Calculated properties

## La2PTe (space group R-3m), on the lattice of La2AsTe
r2SCAN meta-GGA results
electronic DOS in a window of about ±0.2 eV centered on the Fermi energy: 0.465 states/eV per atom
average electron speed at the Fermi level: 4.896 10⁵ m/s
directionally averaged bare plasma frequency: 3.274 eV
Drude plasma frequency for light polarized in the basal plane: 3.546 eV
unscreened plasma frequency along c: 2.646 eV
directionally averaged resistivity–mean free path product: 24.54 10⁻¹⁶ Ω m²

## tetragonal TiRh₂Ge₂ (space group I4/mmm, #139), +2% biaxial strain in the (001) plane
DFT-LDA results
electronic DOS in a window of about ±0.2 eV centered on the Fermi energy: 0.682 states/eV per atom

## tetragonal Na₂Fe₂OS₂ (space group I4/mmm, #139)
r2SCAN meta-GGA results
remark: doubtful: the run may have ended in a false, metastable or unconverged electronic or spin state
electronic DOS in a window of about ±0.2 eV centered on the Fermi energy: 0.317 states/eV per atom
degree of spin polarisation around E_F: -99.82 %

## rhombohedral CoNiGe₄ (space group R3̄m, #166)
r2SCAN-L results
electronic DOS in a window of about ±0.2 eV centered on the Fermi energy: 0.321 states/eV per atom

## tetragonal Ag₂Cu₃Zn (space group P4/mmm, #123)
r2SCAN+rVV10 results
electronic DOS in a window of about ±0.2 eV centered on the Fermi energy: 0.280 states/eV per atom

## orthorhombic CGeSi₄ (space group Imm2, #44)
GGA-PBEsol results
electronic DOS in a window of about ±0.2 eV centered on the Fermi energy: 0.077 states/eV per atom
Voigt–Reuss–Hill shear modulus: 67.28 GPa
Hill-averaged Young's modulus: 167.6 GPa
Poisson's ratio (Voigt–Reuss–Hill average): 0.246
Vickers hardness predicted by an empirical model: 10.16 GPa
aggregate compressional wave velocity V_P: 7.808 km s⁻¹

## orthorhombic Pd₃Cu₅ (space group Cmmm, #65), +2.4% uniaxial strain along [001]
DFT-LDA results
electronic DOS in a window of about ±0.2 eV centered on the Fermi energy: 0.378 states/eV per atom

## tetragonal ScW (space group P4/nmm, #129)
r2SCAN meta-GGA results
electronic DOS in a window of about ±0.2 eV centered on the Fermi energy: 0.764 states/eV per atom
average electron speed at the Fermi level: 3.257 10⁵ m/s
directionally averaged bare plasma frequency: 3.549 eV
Drude plasma frequency for light polarized in the basal plane: 4.048 eV
unscreened plasma frequency along c: 2.237 eV
directionally averaged resistivity–mean free path product: 16.45 10⁻¹⁶ Ω m²

## tetragonal ZrIr₂Zn (space group P4/mmm, #123)
HSE06 hybrid DFT results
electronic DOS in a window of about ±0.2 eV centered on the Fermi energy: 0.156 states/eV per atom
Voigt–Reuss–Hill shear modulus: 88.23 GPa
Hill-averaged Young's modulus: 233.6 GPa
elastic constant C11: 303.5 GPa
elastic constant C12: 156.3 GPa
elastic constant C13: 193.4 GPa

## cubic HfCo₂In (space group Fm3̄m, #225)
WC results
electronic DOS in a window of about ±0.2 eV centered on the Fermi energy: 0.389 states/eV per atom
average electron speed at the Fermi level: 4.172 10⁵ m/s
degree of spin polarisation around E_F: 70.22 %
largest single-site spin moment (m_max): 0.658 Bohr magnetons

## tetragonal CrFe₂Pd₂ (space group I4/mmm, #139), at 4.5 GPa
GGA-PBEsol results
remark: doubtful
electronic DOS in a window of about ±0.2 eV centered on the Fermi energy: 1.115 states/eV per atom
degree of spin polarisation around E_F: -8.62 %
largest single-site spin moment (m_max): 2.048 Bohr magnetons

## tetragonal CaMn₂Bi₂ (space group I4/mmm, #139), at 0.5 GPa
PBEsol+SOC results
electronic DOS in a window of about ±0.2 eV centered on the Fermi energy: 0.257 states/eV per atom
largest single-site spin moment (m_max): 3.774 Bohr magnetons
max. abs. orbital moment on a single atom: 0.091 Bohr magnetons
measured: CaMn2Bi2 (P-3m1): ordered moment = 3.85 μB (for Mn, at 5 K, by neutron diffraction, on a powder)

## tetragonal AlLaSn (space group P4/nmm, #129)
r2SCAN meta-GGA results
electronic DOS in a window of about ±0.2 eV centered on the Fermi energy: 0.626 states/eV per atom
unscreened plasma frequency along c: 2.248 eV
directionally averaged resistivity–mean free path product: 21.78 10⁻¹⁶ Ω m²
basal-plane ρλ: 18.13 10⁻¹⁶ Ω m²
ρ × λ parallel to the c axis: 36.51 10⁻¹⁶ Ω m²

## cubic CaCd₂La (space group Fm3̄m, #225)
MN12-L results
electronic DOS in a window of about ±0.2 eV centered on the Fermi energy: 0.714 states/eV per atom
average electron speed at the Fermi level: 4.676 10⁵ m/s

## rhombohedral AuZn₂Ga (space group R3m, #160)
r2SCAN meta-GGA results
electronic DOS in a window of about ±0.2 eV centered on the Fermi energy: 0.281 states/eV per atom
directionally averaged bare plasma frequency: 8.335 eV
Drude plasma frequency for light polarized in the basal plane: 8.662 eV
unscreened plasma frequency along c: 7.639 eV
directionally averaged resistivity–mean free path product: 9.209 10⁻¹⁶ Ω m²
basal-plane ρλ: 8.592 10⁻¹⁶ Ω m²

## V2InN (space group R-3m)
rVV10 results
electronic DOS in a window of about ±0.2 eV centered on the Fermi energy: 1.008 states/eV per atom
average electron speed at the Fermi level: 2.822 10⁵ m/s

## SbInSe2 (space group R3m), on the lattice of AlInSe2
GGA-PBEsol results
electronic DOS in a window of about ±0.2 eV centered on the Fermi energy: 0.287 states/eV per atom
average electron speed at the Fermi level: 8.175 10⁵ m/s

## LaPdGe2Sn (space group I4mm)
HSE06 hybrid DFT results
electronic DOS in a window of about ±0.2 eV centered on the Fermi energy: 0.220 states/eV per atom

## orthorhombic Mo₂RuNi (space group Pmm2, #25)
OFR2 results
electronic DOS in a window of about ±0.2 eV centered on the Fermi energy: 1.004 states/eV per atom
average electron speed at the Fermi level: 3.491 10⁵ m/s

## TaH (space group Cccm)
DFT-LDA results
electronic DOS in a window of about ±0.2 eV centered on the Fermi energy: 0.232 states/eV per atom
average electron speed at the Fermi level: 6.840 10⁵ m/s

## cubic MgLuYAl (space group F4̄3m, #216)
DFT-LDA results
electronic DOS in a window of about ±0.2 eV centered on the Fermi energy: 0.546 states/eV per atom
average electron speed at the Fermi level: 3.820 10⁵ m/s
Voigt–Reuss–Hill shear modulus: 39.82 GPa
Hill-averaged Young's modulus: 99.14 GPa
elastic constant C11: 87.99 GPa
elastic constant C12: 53.21 GPa

## tetragonal MgZn₂WAs₄ (space group I4̄2m, #121)
vdW-DF2 results
electronic DOS in a window of about ±0.2 eV centered on the Fermi energy: 0.174 states/eV per atom

## trigonal Zr₂S (space group P3̄m1, #164)
HSE06 hybrid DFT results
electronic DOS in a window of about ±0.2 eV centered on the Fermi energy: 0.270 states/eV per atom
average electron speed at the Fermi level: 4.727 10⁵ m/s

## trigonal TiWVC₃ (space group P3m1, #156), -1% biaxial strain in the (10-10) plane
OFR2 results
electronic DOS in a window of about ±0.2 eV centered on the Fermi energy: 0.473 states/eV per atom

## orthorhombic TiWMoSi₆ (space group Fmm2, #42)
r2SCAN+SOC results
electronic DOS in a window of about ±0.2 eV centered on the Fermi energy: 0.296 states/eV per atom

## SrCaAu2Zn (space group Imm2)
GGA-PBEsol results
electronic DOS in a window of about ±0.2 eV centered on the Fermi energy: 0.461 states/eV per atom
Voigt–Reuss–Hill shear modulus: 19.55 GPa
Hill-averaged Young's modulus: 52.71 GPa
Poisson's ratio (Voigt–Reuss–Hill average): 0.348
aggregate compressional wave velocity V_P: 3.199 km s⁻¹
shear sound speed (polycrystalline): 1.544 km s⁻¹

## tetragonal AgIr₂Cu (space group P4/mmm, #123)
r2SCAN meta-GGA results
electronic DOS in a window of about ±0.2 eV centered on the Fermi energy: 1.452 states/eV per atom
average electron speed at the Fermi level: 3.257 10⁵ m/s
directionally averaged bare plasma frequency: 6.903 eV
Drude plasma frequency for light polarized in the basal plane: 7.803 eV
unscreened plasma frequency along c: 4.604 eV
directionally averaged resistivity–mean free path product: 5.396 10⁻¹⁶ Ω m²

## HfTiAg4Al2 (space group P-6m2), on the lattice of HfTiPd4Al2
r2SCAN+SOC results
electronic DOS in a window of about ±0.2 eV centered on the Fermi energy: 0.504 states/eV per atom

## trigonal ZnP₂ (space group P3̄m1, #164)
MS2 results
electronic DOS in a window of about ±0.2 eV centered on the Fermi energy: 0.272 states/eV per atom
average electron speed at the Fermi level: 9.540 10⁵ m/s

## tetragonal YZr₂N₃ (space group I4/mmm, #139)
HSE12 results
electronic DOS in a window of about ±0.2 eV centered on the Fermi energy: 0.188 states/eV per atom

## tetragonal BaPdGeSi₂ (space group I4mm, #107)
LAK results
electronic DOS in a window of about ±0.2 eV centered on the Fermi energy: 0.372 states/eV per atom

## hexagonal BaNi₃Cu₂ (space group P6/mmm, #191)
HSE12s results
electronic DOS in a window of about ±0.2 eV centered on the Fermi energy: 0.355 states/eV per atom